Computed values

* CaLaPtSi (Pm, No. 6): PET-OMAD-S (machine-learned potential) volume 24 Å³/atom
* Ge3Si6C (R3m): SevenNet-l3i5 (machine-learned potential) volume 19 Å³/atom
* Zr2O (Pnnm, No. 58): GGA-PBEsol volume 15 Å³/atom
* ScTe (P63/mmc): GGA-PBEsol volume 24 Å³/atom; vs observed: volume 24.71 Å³/atom (293 K, diffraction)
* FeCuO (P4/nmm, No. 129): LDA (remark: not the ground state) volume 10 Å³/atom
* Ta6NbCo6 (R-3m, No. 166): MACE-MPA-0 (machine-learned potential) volume 14 Å³/atom
* Ba6ScAl3O12 (Amm2, No. 38): GGA-PBEsol volume 15 Å³/atom
* Sr2PoS (P4/mmm, No. 123): r2SCAN+D3(BJ)-ATM volume 34 Å³/atom
* Pt3Cu4Pb (P-1, No. 2): GGA-PBEsol volume 14 Å³/atom
* Cd3MnS2Se2 (C2/m, No. 12): GGA-PBEsol volume 20 Å³/atom
* potassium tribromide (KBr3) (P-1, No. 2): SevenNet-l3i5 (machine-learned potential) volume 42 Å³/atom
* Ta2CN (P3m1): r²SCAN volume 14 Å³/atom